Calculated properties

Within DFT-PBEsol, MgZnO2 (space group P-4m2) (-1% biaxial strain in the (001) plane) is found to have a volume of 11.8 Å³ per atom.
Within DFT (LDA), InGaB3Sb5 (space group Cm, No. 8) (remark: doubtful: it includes the strain energy of another functional's geometry) is found to have an enthalpy of formation of 0.35 eV per atom.
Within B3LYP, K4PdP2S8 (space group P-1, No. 2) (remark: without LO-TO splitting) is found to have an ω_max(Γ) of 576 1/cm.
Within CHGNet 0.3.0+D3(BJ) (machine-learned potential), CuGaI4 (space group I-4, No. 82) (pressurized to 1.5 GPa) is found to have a volume of 31.7 Å³ per atom. In experiments on CuGaI4 (I-4) at ambient pressure, the volume is 35.91 Å³/atom (diffraction).